DFT results

## ZnMgO<sub>2</sub> (No. 156), P3m1 ordered phase, 12% dissimilar pairs
rigid-ion Morse (force field) results
volume per atom: 12 Å3/atom

## RbSe4I (F-43m)
MACE-MPA-0 (machine-learned potential) results
volume per atom: 52 Å3/atom

## Ag<sub>2</sub>KI<sub>3</sub> (No. 63)
DFT-PBEsol results
volume per atom: 36 Å3/atom

## ZnHgSSe (No. 160)
PET-MAD-S 1.6 (machine-learned potential) results
volume per atom: 24 Å3/atom

## GeSi3O8 (P2/m)
DFT (LDA) results
volume per atom: 8 Å3/atom

## HfSSe (P3m1), -3.6% biaxial strain in the (0001) plane
PBE+D3(BJ) results
volume per atom: 22 Å3/atom

## hcp Cd (No. 194)
DFT-PBEsol results
volume per atom: 21 Å3/atom
experimental value: volume 21.59 Å³/atom (diffraction)

## wurtzite CdS
DFT (LDA) results
volume per atom: 24 Å3/atom
experimental value: volume 25.12 Å³/atom (diffraction)

## Hf2VN3 (P-3m1), +2.4% biaxial strain in the (11-20) plane
DFT-PBEsol results
volume per atom: 11 Å3/atom

## HfTi3Si4 (Pmmm), at 7.5 GPa
SCAN results
volume per atom: 14 Å3/atom

## Nb<sub>3</sub>W (No. 123)
DFT-r2SCAN results
volume per atom: 17 Å3/atom

## Zr<sub>3</sub>HfO<sub>8</sub> (No. 25), +1.5% biaxial strain parallel to (010)
SevenNet-l3i5 (machine-learned potential) results
volume per atom: 12 Å3/atom